CuIrLaP2 in I-4m2 / PBEsol (remark: without LO-TO splitting) / top zone-centre optical mode 305 cm⁻¹
Au3Cu2La in P6/mmm / PBEsol (remark: without LO-TO splitting) / top zone-centre optical mode 228 cm⁻¹
CCsNO in R3m / PBEsol (remark: without LO-TO splitting) / top zone-centre optical mode 2222 cm⁻¹
SnPb3Se3Te in R3m / PBEsol (remark: without LO-TO splitting) / top zone-centre optical mode 153 cm⁻¹
Ba2O6PbSn in C2/m / MACE-MPA-0 (machine-learned potential) (remark: without LO-TO splitting) / top zone-centre optical mode 638 cm⁻¹
MoSe4V in P-6m2 / rVV10 (remark: without LO-TO splitting) / top zone-centre optical mode 326 cm⁻¹
CaMgIn in P4/nmm / PET-OMAD-S (machine-learned potential) (remark: without LO-TO splitting) / top zone-centre optical mode 230 cm⁻¹
Nb6PtV in Pm-3 / PET-OMat-S (machine-learned potential) (remark: without LO-TO splitting) / top zone-centre optical mode 274 cm⁻¹
SnTe in R-3m / rVV10 (remark: without LO-TO splitting) / top zone-centre optical mode 155 cm⁻¹
HfNbPdTi in P4mm / PBEsol (remark: without LO-TO splitting) / top zone-centre optical mode 250 cm⁻¹
Cu3PS4 in P-43m / r2SCAN (remark: without LO-TO splitting) / top zone-centre optical mode 435 cm⁻¹; vs experiment: Cu3PS4 (Pmn21): highest zone-centre phonon = 539 cm⁻¹ (298 K, A' mode, IR and Raman)
As2RhRuY in I-4m2 / PBEsol (remark: without LO-TO splitting) / top zone-centre optical mode 290 cm⁻¹
At2Cs2ORb2 in I4/mmm / SG4 (remark: without LO-TO splitting) / top zone-centre optical mode 245 cm⁻¹
Ti3TaAl4 in C2 / MACE-MPA-0 (machine-learned potential) (remark: without LO-TO splitting) / top zone-centre optical mode 324 cm⁻¹
Fe4ScTi in F-43m / PET-OMat-S (machine-learned potential) (remark: without LO-TO splitting) / top zone-centre optical mode 369 cm⁻¹
HOSeY in P2_1/m, -1.5% biaxial strain in the (001) plane / MACE-MPA-0+D3(BJ) (machine-learned potential) (remark: without LO-TO splitting) / top zone-centre optical mode 3345 cm⁻¹
CNb2Si in Pmm2 / PBEsol (remark: without LO-TO splitting) / top zone-centre optical mode 600 cm⁻¹
Cd2SSeSn2Te2 in Pm, on the lattice of Sn2Ge2STe2Se / r²SCAN+rVV10 (remark: without LO-TO splitting) / top zone-centre optical mode 213 cm⁻¹
ZrMoS4 in Pm / rVV10 (remark: without LO-TO splitting) / top zone-centre optical mode 368 cm⁻¹
Al2S2Se in Imm2 / r2SCAN (remark: without LO-TO splitting) / top zone-centre optical mode 446 cm⁻¹
Pd3Se2 in R32, at 10 GPa / HSE06 (remark: without LO-TO splitting) / top zone-centre optical mode 256 cm⁻¹
BaCCaF2O3 in P6_3/mmc / PBEsol (remark: without LO-TO splitting) / top zone-centre optical mode 1461 cm⁻¹
Kr in P6_3/mmc, at 2 GPa / rVV10 (remark: without LO-TO splitting) / top zone-centre optical mode 101 cm⁻¹
AlBIn4Ir4 in C2/m / PBEsol (remark: without LO-TO splitting) / top zone-centre optical mode 670 cm⁻¹
CsIrS2 in R-3m / r2SCAN (remark: without LO-TO splitting) / top zone-centre optical mode 341 cm⁻¹
Nb3Sc4Se in Cmmm / r2SCAN (remark: without LO-TO splitting) / top zone-centre optical mode 295 cm⁻¹
ordered InAs0.8Sb0.2 in I-4, +2.4% shear strain between [001] and [110] / r2SCAN (remark: without LO-TO splitting) / top zone-centre optical mode 220 cm⁻¹
Hg3Se4Te2Zn3 in Cm, at 1.5 GPa / PET-OMat-S+D3(BJ) (machine-learned potential) (remark: without LO-TO splitting) / top zone-centre optical mode 218 cm⁻¹
ZB InP, +2% biaxial strain in the (110) plane, other dimensions held / PBEsol (remark: without LO-TO splitting) / top zone-centre optical mode 282 cm⁻¹; vs experiment: unstrained InP (zinc blende, F-43m): highest zone-centre phonon = 305 cm⁻¹ (single crystal, 300 K, Raman scattering)
AgAuZn2Zr2 in P-6m2, at 7.5 GPa / HISS (remark: without LO-TO splitting) / top zone-centre optical mode 260 cm⁻¹
Cu4Fe2GeS8Si in Pm / PBEsol (remark: without LO-TO splitting) / top zone-centre optical mode 482 cm⁻¹
GeLu2MgO6 in R-3 / PET-OMat-S (machine-learned potential) (remark: without LO-TO splitting) / top zone-centre optical mode 670 cm⁻¹